Calculated properties

Q: What does r2SCAN+rVV10 give for Tl$_2$Au$_2$HfSe$_4$ in P4$_2$/nnm, No. 134?
A: The net magnetization is 0.0 μB/atom.

Task: estimate the r2SCANh result for tetragonal lithium indate.
Answer: theoretical bandgap energy 3.4 eV
As measured, it has a band gap of 4.0 eV (tetragonal, powder, UV-vis diffuse reflectance).

Q: What does r2SCANh give for Li$_5$TlO$_3$ in P3m1, No. 156?
A: The theoretical direct gap E$_g$^dir is 2.56 eV, the density ρ is 4.80 g cm⁻³ and the energy above the lowest-energy combination of other phases is 53 meV/atom.

Task: estimate the r2SCAN0 result for LuYCl$_6$ in Fm$\bar{3}$m, No. 225.
Answer: formation energy per atom -2.6 eV atom⁻¹

Q: What does r2SCAN+U give for Ba3MnTc2O9 in R3m?
A: The net magnetization is 0.2 μB/atom.

Q: What does r2SCANh give for lanthanum silver oxysulfide (LaAgOS) in P4/nmm, No. 129?
A: The theoretical bandgap energy is 2.4 eV.

Q: What does DFT-PBE give for Rb$_3$Tl$_2$Gd$_3$O$_8$ in R3m, No. 160?
A: The site magnetic moment (max.) is 6.79 Bohr magnetons.

Task: estimate the DFT-r2SCAN result for KMoF$_4$ in C2, No. 5.
Answer: formation energy per atom -2.7 eV atom⁻¹

Q: What does DFT-r2SCAN give for LuNi$_2$Be$_2$ in I4/mmm, No. 139 (no spin)?
A: The formation energy per atom is -0.4 eV atom⁻¹.

Task: estimate the DFT-HSE06 result for Fe$_2$O(PO$_4$) in C2/c, No. 15.
Answer: site magnetic moment (max.) 3.97 Bohr magnetons and net magnetization 0.00 T
In experiments on Fe2O(PO4) (Pnma), the ordered moment is 4.22 μB (for Fe, the larger of two iron sites, at 12.1 K).

Task: estimate the DFT-PBE result for LaNi2P2 in I4/mmm.
Answer: density ρ 6.79 g cm⁻³, energy above the lowest-energy combination of other phases 15 meV/atom, cohesive energy (E$_{coh}$) 5.15 eV atom⁻¹ and DOS at E$_F$ 0.40 per eV per atom

Q: What does DFT-HSE06 give for K$_2$CdSiTe$_4$ in I$\bar{4}$2m, No. 121?
A: The theoretical bandgap energy is 1.7 eV.

Task: estimate the DFT-PBEsol result for MgTa$_3$C$_4$ in I4/mmm, No. 139.
Answer: formation energy per atom -0.4 eV atom⁻¹

Task: estimate the HSEsol result for ordered CdTe$_{0.5}$S$_{0.5}$ in Pna2$_1$, No. 33.
Answer: theoretical bandgap energy 1.8 eV

Task: estimate the DFT-r2SCAN result for TiVH in P4/nmm, No. 129.
Answer: net magnetization 0.0 μB/atom

Q: What does DFT-HSE06 give for Bi2PtO2S2 in Immm?
A: The formation energy per atom is -0.8 eV atom⁻¹.